Q: What does DFT-PBEsol give for ordered In$_{1.5}$Ga$_{0.5}$NAs (P$\bar{4}$m2)?
A: The V/N is 19.9 Å³ per atom.

Task: estimate the DFT-PBE result for CN$_{3}$Ti$_{4}$ (Cmmm).
Answer: V/N 9.7 Å³ per atom

Q: What does Stillinger-Weber (force field) give for HgZnSSe (R3m) (+2% biaxial strain in the (0001) plane)?
A: The V/N is 24.3 Å³ per atom.

Task: estimate the DFT (LDA) result for In2AlAs3 (I-4m2).
Answer: V/N 26.0 Å³ per atom

Task: estimate the DFT-PBE result for ordered AlAs$_{0.25}$P$_{0.25}$Sb$_{0.5}$ (Fmm2).
Answer: V/N 25.9 Å³ per atom

Q: What does PET-OMat-S (machine-learned potential) give for InAl3PAs3 (Pm)?
A: The V/N is 24.2 Å³ per atom.

Task: estimate the PBE+U result for Mn$_{2}$NaO$_{13}$Ti$_{6}$ (R$\bar{3}$).
Answer: V/N 11.8 Å³ per atom

Task: estimate the DFT-PBEsol result for Al$_{4}$Ni$_{3}$ (C2/m).
Answer: V/N 14.0 Å³ per atom

Q: What does Stillinger-Weber (force field) give for ordered Cd$_{0.5}$Hg$_{0.5}$Te$_{0.875}$Se$_{0.125}$ (P3m1)?
A: The V/N is 33.0 Å³ per atom.

Task: estimate the DFT (r2SCAN) result for RhCu2Al6 (C2/m).
Answer: V/N 16.4 Å³ per atom

Q: What does SCAN give for AlB2-type B$_{2}$Hf (P6/mmm)?
A: The V/N is 9.8 Å³ per atom.
When it is measured, the volume is 9.90 Å³/atom (diffraction).

Task: estimate the DFT (r2SCAN) result for ordered AlP$_{0.5}$As$_{0.5}$ (P3m1).
Answer: V/N 21.7 Å³ per atom